Relaxed structures from a DFT study of interstitial Ta in AlF3 (R-3c)

They can include metastable forms and reference structures, such as a clean host or a free molecule. Learned potentials proposed many of the starting structures, and made any amorphous part.

A periodic cell (Al16F48Ta, charge +3), relaxed in r2SCAN with forces of up to 0.39 eV/Å left:
65
Lattice="-4.884 -8.4593 0 -9.768 0 0 -4.884 -2.8198 -8.323" pbc="T T T"
Al -14.676 -11.187 -8.275
Al -17.009 -7.085 -8.271
Al -12.29 -7.113 -8.276
Al -4.891 -2.821 -8.288
F -8.78 -7.318 -7.353
F -11.72 -5.665 -7.358
F -8.822 -3.943 -7.355
F -14.105 -9.835 -7.297
F -16.124 -8.257 -7.296
F -13.745 -7.294 -7.297
F -9.385 -9.873 -7.198
F -13.629 -3.863 -7.2
F -6.308 -3.194 -7.202
F -11.268 -8.149 -7.142
F -6.854 -5.683 -7.139
F -11.199 -3.089 -7.137
Al -14.657 -8.461 -6.326
Al -9.7 -8.382 -6.292
Al -12.181 -4.339 -6.297
Al -7.441 -4.208 -6.294
F -8.181 -8.772 -5.324
F -15.249 -7.124 -5.251
F -13.282 -5.455 -5.329
F -7.858 -2.698 -5.324
F -15.516 -9.633 -5.241
F -13.205 -8.617 -5.25
F -10.117 -7.094 -5.16
F -8.344 -5.212 -5.158
F -10.864 -4.617 -5.157
F -10.673 -9.673 -4.998
F -5.825 -4.403 -5.001
F -12.814 -2.836 -5
Al -12.514 -9.773 -4.168
Al -16.866 -9.657 -4.163
Al -14.595 -5.947 -4.17
Al -9.775 -5.642 -4.108
Ta -4.891 -2.818 -4.023
F -4.143 -4.49 -3.257
F -6.71 -2.633 -3.254
F -3.82 -1.34 -3.255
F -11.804 -8.576 -3.054
F -6.711 -8.324 -3.13
F -13.63 -6.947 -3.137
F -8.691 -6.677 -3.12
F -11.215 -6.062 -3.12
F -6.221 -5.93 -3.057
F -9.423 -4.188 -3.117
F -11.303 -2.419 -3.054
F -8.98 -1.654 -3.139
Al -12.204 -7.078 -2.025
Al -7.316 -7.024 -2.024
Al -9.806 -2.821 -2.023
Al -4.888 -2.817 -1.434
F -8.381 -8.175 -1.09
F -12.667 -5.582 -1.085
F -8.278 -3.163 -1.086
F -13.213 -8.112 -0.962
F -5.92 -7.378 -0.954
F -10.788 -7.33 -0.977
F -7.809 -5.671 -0.981
F -10.729 -3.919 -0.972
F -10.193 -1.431 -0.958
F -5.862 -4.102 -0.923
F -3.289 -3.017 -0.916
F -5.521 -1.338 -0.92

A periodic cell (Al16F48Ta, charge +3, atomic moments summing to 1.7 μB), relaxed in r2SCAN with forces of up to 0.29 eV/Å left:
65
Lattice="-4.884 -8.4593 0 -9.768 0 0 -4.884 -2.8198 -8.323" pbc="T T T"
Al -17.068 -7.076 -8.292
Al -12.257 -7.1 -8.267
F -14.137 -9.859 -7.292
F -16.099 -8.186 -7.266
F -8.764 -7.402 -7.286
F -13.568 -3.916 -7.3
F -8.818 -3.911 -7.33
F -11.16 -3.117 -7.3
F -11.225 -8.181 -7.2
F -13.686 -7.322 -7.241
F -11.755 -5.717 -7.215
F -6.924 -5.675 -7.221
F -6.264 -3.244 -7.155
F -9.397 -10.002 -7.022
Al -14.629 -8.475 -6.292
Al -12.075 -4.255 -6.348
Al -7.482 -4.271 -6.277
Al -9.744 -8.374 -6.22
F -12.537 -2.699 -5.318
F -15.541 -9.552 -5.185
F -13.186 -8.734 -5.205
F -15.121 -7.091 -5.205
F -8.41 -5.29 -5.181
F -7.737 -2.792 -5.187
F -8.284 -8.769 -5.145
F -10.211 -7.062 -5.144
F -13.424 -4.971 -5.094
F -10.84 -4.572 -5.15
F -6.02 -4.64 -5.119
F -10.718 -9.57 -5.028
Ta -4.767 -2.958 -4.789
Al -12.37 -9.811 -4.092
Al -16.895 -9.71 -4.104
Al -14.73 -5.861 -4.075
Al -9.792 -5.646 -4.085
F -3.867 -1.785 -3.22
F -6.792 -8.378 -3.057
F -13.624 -6.755 -3.117
F -8.746 -6.718 -3.085
F -11.232 -5.985 -3.095
F -9.365 -4.223 -3.088
F -4.53 -4.167 -3.062
F -6.319 -2.562 -3.143
F -11.226 -2.466 -3.092
F -8.829 -1.734 -3.067
F -11.809 -8.501 -3.035
F -6.326 -5.946 -3.009
Al -12.192 -7.036 -2.019
Al -7.358 -7.029 -1.986
Al -9.781 -2.851 -2.013
Al -4.929 -2.823 -1.812
F -8.329 -8.199 -1.064
F -5.389 -1.352 -1.056
F -13.23 -8.061 -0.967
F -10.752 -7.321 -1.014
F -7.822 -5.665 -0.956
F -12.679 -5.602 -1.048
F -5.909 -3.956 -0.952
F -10.772 -3.909 -0.989
F -8.309 -3.155 -1.008
F -3.436 -3.104 -0.983
F -10.221 -1.421 -0.999
F -5.928 -7.36 -0.911
Al -9.753 -8.392 -0.019
Al -9.778 -0.024 -0.004

A periodic cell (Al16F48Ta, charge +1, atomic moments summing to 1.6 μB), relaxed in r2SCAN with forces of up to 0.14 eV/Å left:
65
Lattice="-4.884 -8.4593 0 -9.768 0 0 -4.884 -2.8198 -8.323" pbc="T T T"
F -6.762 -5.663 -7.427
F -8.877 -3.986 -7.427
F -6.36 -2.99 -7.416
F -9.333 -9.846 -7.31
F -16.087 -8.12 -7.313
F -11.2 -8.12 -7.35
F -13.655 -7.374 -7.338
F -11.788 -5.618 -7.341
F -11.229 -3.141 -7.323
F -14.224 -9.869 -7.224
F -8.765 -7.355 -7.234
F -13.669 -3.886 -7.224
Al -7.335 -4.213 -6.659
Al -9.821 -8.476 -6.259
Al -14.661 -8.388 -6.255
Al -12.165 -4.239 -6.258
F -10.903 -9.564 -5.267
F -15.061 -6.903 -5.266
F -10.679 -4.631 -5.27
F -15.67 -9.413 -5.188
F -8.423 -8.831 -5.194
F -12.547 -2.845 -5.197
F -13.239 -8.504 -5.139
F -10.434 -7.184 -5.148
F -12.973 -5.406 -5.133
F -8.421 -5.864 -4.983
F -5.363 -4.337 -4.978
F -8.216 -2.448 -4.976
Al -7.333 -9.852 -4.198
Ta -7.339 -4.215 -4.194
Al -12.298 -9.609 -4.124
Al -9.946 -5.819 -4.129
Al -14.403 -5.676 -4.123
F -6.34 -5.96 -3.223
F -9.342 -4.198 -3.229
F -6.316 -2.486 -3.228
F -11.149 -2.402 -3.151
F -3.862 -1.817 -3.16
F -11.656 -8.377 -3.056
F -6.996 -8.424 -3.148
F -13.658 -6.849 -3.056
F -11.337 -5.886 -3.065
F -8.951 -6.752 -2.897
F -4.323 -4.346 -2.896
F -8.72 -1.539 -2.89
Al -7.362 -7.077 -2.056
Al -9.799 -2.755 -2.058
Al -4.838 -2.807 -2.06
Al -12.217 -7.035 -1.992
F -5.825 -7.378 -1.155
F -10.829 -3.941 -1.165
F -5.345 -1.324 -1.163
F -7.701 -5.62 -1.087
F -5.93 -3.824 -1.085
F -8.372 -3.194 -1.083
F -13.146 -8.175 -0.989
F -8.3 -8.121 -0.956
F -10.766 -7.265 -0.989
F -12.738 -5.662 -0.99
F -3.461 -3.096 -0.962
F -10.237 -1.422 -0.956
Al -14.609 -8.43 -0.019
Al -9.814 -8.409 -0.023
Al -12.228 -4.264 -0.024
Al -7.332 -4.215 -0.019

A periodic cell (Al16F48Ta, charge -1), relaxed in r2SCAN with forces of up to 0.34 eV/Å left:
65
Lattice="-4.884 -8.4593 0 -9.768 0 0 -4.884 -2.8198 -8.323" pbc="T T T"
Al -9.788 -2.813 -8.275
Al -4.887 -2.842 -8.282
Al -17.03 -7.125 -8.245
F -11.679 -5.68 -7.392
F -13.626 -4.047 -7.39
F -9.242 -9.954 -7.255
F -14.179 -9.897 -7.27
F -16.057 -8.279 -7.335
F -11.194 -8.149 -7.33
F -8.688 -7.515 -7.276
F -13.664 -7.402 -7.327
F -8.739 -3.953 -7.322
F -11.194 -3.163 -7.163
F -6.304 -3.21 -7.218
F -6.829 -5.73 -7.143
Al -14.655 -8.474 -6.274
Al -12.209 -4.42 -6.315
Al -7.36 -4.263 -6.218
Al -9.155 -8.573 -5.885
F -13.225 -5.596 -5.361
F -11.106 -9.672 -5.306
F -15.127 -7.074 -5.252
F -12.903 -3.221 -5.269
F -15.607 -9.607 -5.207
F -13.312 -8.739 -5.194
F -10.081 -7.14 -5.205
F -8.345 -5.307 -5.173
F -10.821 -4.703 -5.201
F -5.869 -4.503 -5.158
F -7.981 -2.871 -5.249
F -7.649 -7.915 -5.083
Ta -4.597 -2.2 -4.259
Al -14.632 -5.742 -4.199
Al -7.574 -1.437 -4.177
Al -7.246 -9.57 -4.063
Al -9.765 -5.73 -4.145
F -9.879 -8.913 -3.352
F -4.26 -4.352 -3.318
F -6.571 -2.553 -3.24
F -12.104 -8.525 -3.089
F -13.71 -6.773 -3.088
F -8.698 -6.671 -3.058
F -11.209 -6.116 -3.139
F -6.287 -5.959 -3.106
F -9.422 -4.288 -3.104
F -11.211 -2.514 -3.08
F -8.943 -1.765 -3.132
F -6.633 -8.416 -2.887
Al -12.258 -7.095 -2.067
Al -7.289 -7.02 -2.012
Al -9.814 -2.867 -2.045
Al -4.678 -2.715 -1.823
F -12.616 -5.623 -1.084
F -7.781 -5.624 -1.064
F -5.811 -3.916 -1.112
F -8.312 -3.197 -1.07
F -13.254 -8.133 -1.005
F -8.358 -8.121 -1.02
F -10.831 -7.429 -1.001
F -10.736 -3.944 -0.955
F -10.232 -1.433 -0.998
F -5.912 -7.333 -0.893
F -5.415 -1.422 -0.864
F -3.335 -3.117 -0.793
Al -7.251 -4.302 -0.007

A periodic cell (Al16F48Ta, charge -3), relaxed in r2SCAN with forces of up to 0.68 eV/Å left:
65
Lattice="-4.884 -8.4593 0 -9.768 0 0 -4.884 -2.8198 -8.323" pbc="T T T"
Al -12.237 -7.045 -8.312
Al -4.938 -2.885 -8.202
F -8.468 -3.609 -7.537
F -16.067 -8.267 -7.353
F -11.232 -8.212 -7.359
F -8.735 -7.75 -7.434
F -6.713 -5.879 -7.359
F -13.439 -3.882 -7.359
F -14.173 -9.804 -7.289
F -13.658 -7.317 -7.248
F -11.746 -5.694 -7.219
F -11.004 -3.215 -7.243
F -9.353 -10.048 -7.082
F -6.161 -3.507 -7.072
F -9.05 -5.625 -6.578
Al -7.546 -4.654 -6.376
Al -9.83 -8.562 -6.268
Al -14.636 -8.445 -6.253
Al -12.113 -4.242 -6.208
F -10.363 -7.151 -5.354
F -15.035 -7.1 -5.256
F -13.226 -5.276 -5.252
F -10.85 -9.55 -5.151
F -15.625 -9.535 -5.205
F -8.355 -8.829 -5.229
F -13.191 -8.689 -5.192
F -12.516 -2.79 -5.203
F -10.785 -4.595 -5.106
F -8.016 -2.648 -4.951
F -5.315 -3.693 -4.765
Al -9.482 -5.814 -4.454
Al -7.308 -9.813 -4.153
Al -4.956 -5.521 -4.222
Al -12.283 -9.75 -4.093
Ta -7.261 -4.514 -3.899
F -9.234 -7.384 -3.3
F -13.601 -6.709 -3.26
F -6.894 -8.371 -3.182
F -11.743 -8.438 -3.072
F -11.156 -5.96 -3.13
F -11.199 -2.38 -3.064
F -3.854 -1.761 -3.119
F -9.262 -4.006 -2.95
F -6.414 -2.452 -2.98
F -8.801 -1.509 -2.943
F -4.217 -4.269 -2.831
Al -7.643 -6.763 -2.533
F -6.03 -5.916 -2.317
Al -12.224 -6.99 -2.162
Al -4.806 -2.824 -2.03
Al -9.786 -2.725 -1.984
F -8.398 -7.875 -1.2
F -13.303 -8.027 -1.055
F -12.647 -5.618 -1.149
F -10.789 -3.942 -1.088
F -5.23 -1.343 -1.085
F -10.877 -7.362 -0.975
F -8.002 -5.506 -0.989
F -5.909 -3.779 -0.974
F -3.426 -3.093 -0.894
F -8.329 -3.004 -0.915
F -10.263 -1.454 -0.919
F -6.046 -7.542 -0.676
Al -9.681 -8.35 -0.089
Al -12.2 -4.346 -0.042

A periodic cell (Al16F48Ta, charge +5), relaxed in r2SCAN with forces of up to 0.36 eV/Å left:
65
Lattice="-4.884 -8.4593 0 -9.768 0 0 -4.884 -2.8198 -8.323" pbc="T T T"
Al -9.747 -11.248 -8.269
Al -17.061 -7.096 -8.277
Al -9.809 -2.839 -8.271
Al -12.196 -7.059 -8.225
F -11.19 -8.2 -7.421
F -13.693 -7.374 -7.433
F -11.729 -5.611 -7.42
F -14.156 -9.882 -7.288
F -9.274 -9.882 -7.284
F -16.11 -8.188 -7.294
F -8.787 -7.343 -7.289
F -13.668 -3.961 -7.284
F -11.229 -3.112 -7.285
F -6.845 -5.694 -7.151
F -6.305 -3.106 -7.151
F -8.813 -3.928 -7.148
Al -7.319 -4.244 -6.353
Al -14.69 -8.46 -6.307
Al -9.749 -8.514 -6.3
Al -12.172 -4.205 -6.298
F -13.232 -8.66 -5.274
F -10.301 -7.146 -5.273
F -15.065 -6.963 -5.254
F -13.069 -5.364 -5.257
F -10.849 -9.584 -5.235
F -15.617 -9.541 -5.228
F -8.348 -8.772 -5.224
F -10.687 -4.624 -5.245
F -12.651 -2.862 -5.225
F -8.168 -5.264 -4.852
F -6.004 -4.467 -4.857
F -7.779 -2.985 -4.85
Al -17.088 -9.88 -4.29
Al -12.279 -9.598 -4.21
Al -9.967 -5.852 -4.21
Al -14.368 -5.729 -4.21
F -6.837 -8.503 -3.179
F -11.248 -2.529 -3.186
F -3.871 -1.697 -3.177
F -11.719 -8.443 -3.065
F -13.64 -6.793 -3.071
F -8.777 -6.768 -3.128
F -11.251 -5.955 -3.071
F -6.34 -5.939 -3.13
F -9.27 -4.241 -3.129
Ta -7.32 -4.245 -3.128
F -4.415 -4.245 -3.121
F -6.345 -2.555 -3.118
F -8.78 -1.707 -3.123
Al -7.394 -7.344 -2.039
Al -12.203 -7.061 -1.959
Al -4.607 -2.754 -2.037
Al -9.967 -2.63 -2.043
F -7.777 -5.497 -1.405
F -6.008 -4.014 -1.385
F -8.173 -3.215 -1.402
F -8.353 -8.283 -0.985
F -13.229 -8.169 -1.023
F -10.731 -7.393 -1.024
F -5.97 -7.357 -1.005
F -12.657 -5.618 -1.028
F -10.698 -3.856 -1.016
F -3.314 -3.111 -0.979
F -5.304 -1.513 -1.002
F -10.298 -1.335 -0.977

A periodic cell (Al16F48Ta, charge +2, atomic moments summing to 0.8 μB), relaxed in r2SCAN with forces of up to 0.14 eV/Å left:
65
Lattice="-4.884 -8.4593 0 -9.768 0 0 -4.884 -2.8198 -8.323" pbc="T T T"
F -6.76 -5.664 -7.389
F -8.916 -3.994 -7.401
F -6.36 -2.949 -7.394
F -9.315 -9.835 -7.311
F -16.089 -8.133 -7.314
F -11.194 -8.119 -7.337
F -13.66 -7.38 -7.331
F -11.791 -5.613 -7.333
F -11.248 -3.129 -7.326
F -14.217 -9.893 -7.216
F -8.749 -7.339 -7.223
F -13.69 -3.878 -7.211
Al -7.349 -4.185 -6.743
Al -9.803 -8.475 -6.263
Al -14.67 -8.409 -6.263
Al -12.173 -4.229 -6.261
F -10.675 -4.621 -5.257
F -10.89 -9.563 -5.245
F -15.665 -9.436 -5.182
F -8.414 -8.826 -5.187
F -13.241 -8.528 -5.151
F -10.396 -7.172 -5.154
F -15.069 -6.942 -5.241
F -12.561 -2.852 -5.183
F -12.993 -5.395 -5.136
F -8.388 -5.778 -5.001
F -5.477 -4.463 -5.043
F -8.153 -2.493 -4.973
Al -7.334 -9.856 -4.19
Ta -7.323 -4.214 -4.228
Al -12.291 -9.571 -4.123
Al -9.961 -5.819 -4.131
Al -14.383 -5.724 -4.12
F -9.255 -4.167 -3.258
F -6.37 -2.559 -3.255
F -6.382 -5.914 -3.245
F -3.884 -1.82 -3.156
F -6.997 -8.42 -3.139
F -11.336 -5.87 -3.061
F -11.145 -2.409 -3.137
F -11.634 -8.371 -3.046
F -13.655 -6.87 -3.042
F -4.37 -4.335 -2.956
F -8.931 -6.723 -2.927
F -8.714 -1.547 -2.913
Al -7.374 -7.089 -2.033
Al -12.207 -7.029 -1.98
Al -4.819 -2.815 -2.032
Al -9.803 -2.727 -2.027
F -5.825 -7.363 -1.155
F -10.811 -3.935 -1.152
F -5.362 -1.335 -1.163
F -7.707 -5.622 -1.082
F -5.925 -3.833 -1.085
F -8.363 -3.184 -1.084
F -13.129 -8.18 -0.988
F -8.315 -8.143 -0.953
F -10.752 -7.243 -0.993
F -12.747 -5.651 -1
F -3.437 -3.097 -0.961
F -10.248 -1.397 -0.941
Al -14.592 -8.406 -0.019
Al -9.841 -8.407 -0.028
Al -12.217 -4.276 -0.019
Al -7.333 -4.217 -0.006

A periodic cell (Al16F48Ta, charge +4, atomic moments summing to 0.9 μB), relaxed in r2SCAN with forces of up to 0.46 eV/Å left:
65
Lattice="-4.884 -8.4593 0 -9.768 0 0 -4.884 -2.8198 -8.323" pbc="T T T"
Al -17.096 -7.121 -8.301
Al -12.194 -6.973 -8.263
Al -14.614 -2.802 -8.259
F -11.199 -8.161 -7.385
F -13.631 -7.459 -7.376
F -16.094 -8.177 -7.296
F -6.838 -5.676 -7.25
F -11.735 -5.589 -7.312
F -8.83 -3.938 -7.313
F -11.274 -3.097 -7.33
F -14.201 -9.932 -7.249
F -9.274 -9.894 -7.249
F -8.767 -7.368 -7.237
F -13.721 -3.969 -7.248
F -6.332 -3.068 -7.197
Al -7.358 -4.234 -6.477
Al -14.673 -8.492 -6.282
Al -9.785 -8.513 -6.274
Al -12.22 -4.169 -6.301
F -15.021 -6.997 -5.264
F -10.749 -4.514 -5.264
F -10.85 -9.601 -5.211
F -15.679 -9.51 -5.196
F -13.241 -8.784 -5.213
F -8.404 -8.776 -5.155
F -10.328 -7.121 -5.234
F -13.085 -5.339 -5.229
F -8.338 -5.271 -5.173
F -12.674 -2.832 -5.222
F -6.023 -4.58 -4.988
F -7.804 -3.032 -4.983
Al -10.061 -5.743 -4.27
Al -14.376 -5.761 -4.186
Al -2.473 -1.429 -4.216
Al -12.256 -9.72 -4.141
Ta -7.446 -4.507 -3.446
F -8.593 -6.458 -3.259
F -9.404 -4.196 -3.155
F -3.915 -1.78 -3.151
F -6.915 -8.483 -3.13
F -13.59 -6.866 -3.112
F -6.172 -6.064 -3.092
F -11.264 -5.979 -3.083
F -4.449 -4.303 -3.116
F -6.407 -2.694 -3.149
F -11.237 -2.477 -3.12
F -8.769 -1.749 -3.097
F -11.695 -8.498 -3.038
Al -7.262 -7.251 -1.992
Al -12.214 -7.097 -1.976
Al -4.752 -2.819 -2.02
Al -9.904 -2.683 -1.982
F -7.674 -5.453 -1.436
F -5.931 -3.891 -1.139
F -8.354 -3.153 -1.101
F -5.335 -1.412 -1.083
F -13.204 -8.205 -1
F -8.384 -8.106 -1.036
F -10.744 -7.322 -1.03
F -5.882 -7.335 -0.954
F -12.705 -5.668 -1.028
F -10.779 -3.901 -1.034
F -3.402 -3.148 -0.978
F -10.316 -1.33 -0.971
Al -9.841 -8.452 -0.004

A periodic cell (Al16F48Ta, charge +5), relaxed in r2SCAN with forces of up to 0.61 eV/Å left:
65
Lattice="-4.884 -8.4593 0 -9.768 0 0 -4.884 -2.8198 -8.323" pbc="T T T"
Al -7.384 -7.083 -8.303
Al -19.303 -11.173 -8.146
Al -12.187 -7.128 -8.029
F -6.304 -3.116 -7.463
F -14.259 -9.865 -7.39
F -11.664 -5.638 -7.378
F -13.675 -4.078 -7.371
F -11.32 -3.122 -7.37
F -16.167 -8.156 -7.319
F -8.872 -7.395 -7.34
F -13.742 -7.307 -7.337
F -8.818 -3.925 -7.265
F -11.216 -8.29 -7.234
F -7.018 -5.656 -7.214
F -9.15 -9.893 -7.103
Al -14.758 -8.481 -6.317
Al -12.191 -4.23 -6.32
Al -7.284 -4.152 -6.33
Al -9.734 -8.478 -6.197
F -7.756 -2.7 -5.365
F -15.68 -9.612 -5.268
F -13.272 -8.671 -5.325
F -15.132 -7.039 -5.253
F -10.224 -7.033 -5.266
F -13.045 -5.407 -5.293
F -10.706 -4.479 -5.314
F -5.806 -4.519 -5.296
F -12.747 -2.872 -5.297
F -8.311 -8.66 -5.171
F -10.756 -9.546 -5.124
F -8.16 -5.032 -4.805
Al -17.169 -9.912 -4.348
Al -12.351 -9.733 -4.331
Al -14.479 -5.668 -4.342
Al -10.004 -5.67 -4.283
F -6.851 -8.507 -3.222
F -13.671 -6.745 -3.161
F -11.284 -5.961 -3.176
F -6.256 -5.902 -3.182
F -4.439 -4.233 -3.198
F -9.481 -4.125 -3.159
F -6.664 -3.038 -3.23
F -11.386 -2.504 -3.175
F -8.875 -1.748 -3.195
F -3.969 -1.718 -3.231
F -11.845 -8.55 -3.134
F -8.769 -6.329 -3.047
Ta -7.594 -4.711 -2.69
Al -12.232 -7.079 -2.099
Al -4.748 -2.837 -2.136
Al -10.003 -2.672 -2.145
Al -6.8 -8.369 -1.564
F -8.339 -3.305 -1.309
F -10.748 -7.456 -1.162
F -6.1 -4.125 -1.242
F -10.462 -1.188 -1.212
F -8.378 -8.355 -1.058
F -12.634 -5.651 -1.078
F -5.42 -1.559 -1.119
F -13.197 -8.199 -1.048
F -7.829 -5.619 -1.005
F -10.797 -3.737 -1.004
F -3.451 -3.152 -1.046
F -5.714 -7.245 -0.921
Al -4.992 -0.05 -0.01

A periodic cell (Al16F48Ta, charge +4, atomic moments summing to 0.9 μB), relaxed in r2SCAN with forces of up to 0.25 eV/Å left:
65
Lattice="-4.884 -8.4593 0 -9.768 0 0 -4.884 -2.8198 -8.323" pbc="T T T"
F -14.207 -9.899 -7.301
F -11.789 -5.638 -7.292
F -7.047 -5.527 -7.333
F -8.916 -3.903 -7.253
F -11.272 -3.094 -7.327
F -9.335 -9.901 -7.231
F -11.18 -8.14 -7.24
F -13.6 -7.417 -7.233
F -8.784 -7.396 -7.248
F -13.77 -4.034 -7.195
F -6.384 -3.155 -7.247
F -15.97 -7.835 -7.123
Ta -14.849 -5.846 -6.982
Al -9.764 -8.494 -6.151
Al -12.055 -4.19 -6.227
Al -7.564 -4.046 -6.187
Al -14.585 -8.741 -6.105
F -13.373 -5.444 -5.398
F -5.846 -4.684 -5.399
F -10.762 -9.585 -5.158
F -8.276 -8.844 -5.218
F -10.166 -7.067 -5.157
F -15.024 -7.024 -5.228
F -10.748 -4.591 -5.164
F -15.644 -9.66 -5.133
F -13.174 -8.749 -5.111
F -8.316 -5.245 -5.136
F -12.634 -2.915 -5.139
F -7.845 -2.727 -5.129
Al -9.776 -5.678 -4.091
Al -7.26 -1.387 -4.066
Al -2.467 -1.442 -4.095
Al -4.856 -5.667 -3.911
F -4.377 -4.191 -3.188
F -6.871 -8.453 -3.134
F -13.629 -6.796 -3.078
F -8.786 -6.738 -3.073
F -11.253 -5.973 -3.105
F -6.358 -5.943 -3.121
F -6.336 -2.582 -3.114
F -3.917 -1.692 -3.12
F -11.682 -8.492 -3.041
F -9.387 -4.254 -3.014
F -11.214 -2.482 -2.976
F -8.731 -1.667 -3.04
Al -7.373 -7.086 -2.07
Al -9.693 -2.782 -2.109
Al -4.872 -2.774 -2.113
Al -12.163 -7.112 -2.048
F -5.895 -7.37 -1.08
F -5.732 -3.958 -1.065
F -3.392 -3.143 -1.115
F -13.212 -8.163 -0.983
F -8.316 -8.184 -1.013
F -10.739 -7.325 -1.016
F -12.616 -5.689 -1.013
F -7.726 -5.654 -1.005
F -8.294 -3.186 -0.973
F -5.366 -1.436 -1.045
F -10.154 -1.5 -0.831
F -10.639 -3.773 -0.641
Al -9.803 -8.478 -0.072
Al -7.122 -4.273 -0.072
Al -2.644 -4.291 -0.06
Al -4.934 -8.345 -0.014

A periodic cell (Al16F48Ta, charge +4, atomic moments summing to 0.9 μB), relaxed in r2SCAN with forces of up to 0.31 eV/Å left:
65
Lattice="-4.884 -8.4593 0 -9.768 0 0 -4.884 -2.8198 -8.323" pbc="T T T"
Al -7.292 -6.986 -8.267
Al -14.634 -2.835 -8.283
Al -12.268 -6.997 -8.238
Al -9.842 -2.846 -8.236
F -14.259 -9.816 -7.402
F -6.872 -5.589 -7.269
F -13.689 -3.934 -7.283
F -8.731 -3.835 -7.323
F -11.305 -3.073 -7.314
F -9.291 -9.871 -7.24
F -16.131 -8.105 -7.208
F -11.286 -8.122 -7.156
F -13.687 -7.292 -7.24
F -8.781 -7.296 -7.207
F -11.728 -5.615 -7.233
F -6.322 -3.061 -7.246
Al -9.778 -8.445 -6.402
Al -14.634 -8.413 -6.259
Al -12.278 -4.204 -6.271
Al -7.301 -4.204 -6.256
F -15.573 -9.557 -5.208
F -13.16 -8.82 -5.232
F -13.191 -5.275 -5.177
F -8.402 -5.256 -5.21
F -5.902 -4.536 -5.192
F -10.816 -4.377 -5.23
F -12.7 -2.757 -5.21
F -7.775 -2.83 -5.183
F -15.072 -7.066 -5.146
F -8.419 -8.751 -5.043
F -10.607 -9.418 -4.945
F -10.164 -7.084 -4.941
Al -14.645 -5.603 -4.202
Al -9.827 -5.294 -4.177
Al -12.015 -1.513 -4.209
Al -7.479 -1.495 -4.13
Ta -9.589 -8.337 -3.309
F -11.679 -8.386 -3.186
F -7.138 -8.38 -3.184
F -13.656 -6.685 -3.118
F -11.189 -5.887 -3.107
F -6.311 -5.906 -3.106
F -4.469 -4.2 -3.111
F -9.288 -4.07 -3.086
F -6.345 -2.418 -3.05
F -3.926 -1.72 -3.071
F -8.787 -6.501 -3.022
F -11.219 -2.471 -3.032
F -8.821 -1.621 -3.034
Al -12.325 -6.899 -2.022
Al -7.16 -6.887 -1.979
Al -4.965 -2.971 -1.949
Al -9.764 -2.758 -1.947
F -8.507 -8.155 -1.372
F -10.699 -7.481 -1.305
F -13.189 -8.098 -1.03
F -5.846 -7.363 -0.998
F -5.93 -4.021 -0.96
F -10.75 -3.897 -0.998
F -8.303 -3.086 -0.988
F -3.469 -3.148 -1.008
F -10.266 -1.36 -0.996
F -5.334 -1.444 -1.007
F -7.791 -5.655 -0.924
F -12.651 -5.594 -0.94

A periodic cell (Al16F48Ta, charge +3, atomic moments summing to 1.7 μB), relaxed in r2SCAN with forces of up to 0.22 eV/Å left:
65
Lattice="-4.884 -8.4593 0 -9.768 0 0 -4.884 -2.8198 -8.323" pbc="T T T"
Al -17.097 -7.119 -8.32
Al -4.87 -2.824 -8.264
Al -12.187 -6.976 -8.247
F -11.214 -8.18 -7.361
F -8.785 -3.884 -7.383
F -14.198 -9.904 -7.27
F -16.093 -8.177 -7.303
F -13.626 -7.435 -7.322
F -8.775 -7.411 -7.28
F -6.831 -5.696 -7.283
F -11.734 -5.602 -7.256
F -13.682 -3.964 -7.293
F -11.248 -3.102 -7.303
F -9.292 -9.915 -7.247
F -6.314 -3.161 -7.162
Al -7.405 -4.303 -6.426
Al -14.673 -8.491 -6.273
Al -9.79 -8.521 -6.278
Al -12.228 -4.162 -6.285
F -8.521 -5.372 -5.433
F -10.844 -9.618 -5.231
F -15.687 -9.529 -5.212
F -13.244 -8.826 -5.206
F -8.402 -8.769 -5.159
F -10.356 -7.151 -5.24
F -15.04 -7.037 -5.229
F -13.163 -5.301 -5.246
F -10.821 -4.488 -5.199
F -12.705 -2.806 -5.228
F -6.047 -4.658 -5.003
F -7.802 -3.06 -4.987
Al -9.965 -5.732 -4.342
Al -7.356 -9.879 -4.206
Al -14.434 -5.742 -4.184
Al -12.233 -9.76 -4.141
F -8.527 -6.451 -3.306
Ta -7.39 -4.462 -3.318
F -13.538 -6.825 -3.17
F -11.7 -8.499 -3.054
F -6.896 -8.475 -3.131
F -11.161 -6.022 -3.113
F -4.471 -4.267 -3.119
F -9.404 -4.184 -3.127
F -6.336 -2.578 -3.132
F -11.232 -2.47 -3.126
F -8.754 -1.757 -3.085
F -3.892 -1.751 -3.124
F -6.101 -6.078 -2.995
Al -7.269 -7.211 -2.013
Al -12.197 -7.081 -2.022
Al -4.776 -2.795 -2.011
Al -9.886 -2.714 -1.995
F -7.68 -5.477 -1.323
F -8.429 -8.068 -1.1
F -12.688 -5.643 -1.082
F -5.343 -1.377 -1.08
F -13.241 -8.156 -1.034
F -10.781 -7.315 -1.006
F -10.781 -3.916 -1.046
F -5.869 -3.835 -1.011
F -8.369 -3.133 -1.029
F -3.396 -3.133 -0.995
F -10.308 -1.351 -0.992
F -5.941 -7.376 -0.906
Al -9.837 -8.431 -0.011
